Simulation summary

With HSEsol, we obtain for Mg6SiSnGe (space group Imm2) (biaxially strained by +1.6% in the (010) plane) (remark: doubtful: the step to a band edge, which was taken from another method's bands, may not hold here) a calculated band gap of 0.32 eV. With HSE06@PBE, we obtain for ordered AlP0.875As0.125 (space group R3) (at the lattice parameters of Ga8P7As) a calculated band gap of 1.62 eV. Calculations on TaNbO5 (space group Pm) with PBEsol yield a calculated band gap of 1.73 eV. With B3LYP, we obtain for CsBrF (space group I4/mmm) a calculated band gap of 4.26 eV. With HSE06, we obtain for GeSi5 (space group C2/m) (-2% uniaxial strain along [010]) a calculated band gap of 0.95 eV. With GW (G0W0@LDA), we obtain for Mo2S3Se (space group P3m1) (+3% uniaxial strain along [1-100]) (remark: doubtful) a calculated band gap of 1.08 eV. When Mo2S3Se (alloy, P63/mmc) is measured, the optical gap is 1.79 eV (1 layer, photoluminescence). With vdW-DF-cx, we obtain for TiW (space group Cmmm) (+3% biaxial strain in (010), no Poisson relaxation) a calculated band gap of 0.00 eV. Calculations on a 2D form of ordered W0.5Mo0.5Te2 with HSE03 yield a calculated band gap of 1.38 eV. With HSEsol, we obtain for anatase TiO2 (space group I41/amd) (-1% biaxial strain in the (100) plane) a calculated band gap of 3.57 eV. Experimentally, unstrained TiO2 (anatase, I41/amd) has a band gap of 3.2 eV. With HSE06@PBE, we obtain for a 2D form of GeSb2Te4 (GST124) (uniaxial ε = -1% along the shortest lattice translation) (remark: doubtful: the step to a band edge, which was taken from another method's bands, may not hold here) a calculated band gap of 1.13 eV. Calculations on InAl5N6 (space group P3m1) with GW (G0W0@PBE) yield a calculated band gap of 2.71 eV. With PBE0@PBE, we obtain for PbZnS2 (space group Cm) (-0.75% biaxial strain in the (010) plane) a calculated band gap of 2.21 eV.